Calculated properties

| compound | symmetry | case | method | result | experimental value |
|---|---|---|---|---|---|
| WMoGe₂Si₂ | P4/mmm | - | DFT-r2SCAN | elastic stiffness constant C33 466.9 GPa; elastic stiffness constant C44 190.4 GPa; direction-averaged Drude plasma frequency 2.435 eV; ab-plane unscreened plasma frequency 2.284 eV; c-axis unscreened plasma energy 2.712 eV; (ρλ)_avg over directions 55.09 10⁻¹⁶ Ω m² | - |
| 3C-SiC | - | - | DFT-PBE | harmonic mean of the directional hole effective masses 0.501 m_e | hole mass = 0.45 m_e (3C) |
| TiWN | P3m1 | - | MACE-MPA-0 (machine-learned potential) | volume 12 Å3/atom | - |
| beta-NaN₃ | - | under biaxial strain of +0.8% in the (0001) plane | PET-OMAD-S (machine-learned potential) | volume 15 Å3/atom | - |
| In₃N₂As | P3m1 | - | DFT-PBEsol | ρ × λ parallel to the c axis 93.53 10⁻¹⁶ Ω m² | - |
| sulvanite-type Cu₃TaTe₄ | - | - | DFT-PBEsol | cell parameter a 5.863 angstrom; density 7.269 g/cm^3; avg. NN distance rNN 2.587 angstrom | a = 5.928 Å (powder, X-ray diffraction) |
| NaCl | - | under 2 GPa | PET-OMAD-S (machine-learned potential) | bulk modulus B0 35 GPa | NaCl (Fm-3m) at ambient pressure: bulk modulus = 25.2 GPa (single crystal, 310 K, from single-crystal elastic constants) |
| cubic BaF₂ | - | under biaxial strain of -1% in the (111) plane | DFT-PBEsol | calculated min. direct gap 6.865 eV | unstrained BaF2 (fluorite, Fm-3m): smallest direct gap = 11.0 eV (single crystal, Γ15-Γ1 interband transition, above exciton peak, reflection spectra) |